First-principles data

r²SCAN+U gives CoIn2O6V (space group Pc) a calculated minimum direct band gap of 1.13 eV.

DFT-r2SCAN predicts that Ir2La2P3Pt2 (space group I-4m2) has a bulk modulus B of 166 GPa.

Measurements on KO3V (Pbcm) find a volume of 15.87 Å³/atom (diffraction). DFT-r2SCAN predicts that KO3V (space group C2/m) has a volume of 15.8 Å^3/atom.

DFT-r2SCAN gives a (30-31)-oriented InMgSm surface (space group P-62m) a surface energy per unit area of 1.18 J/m².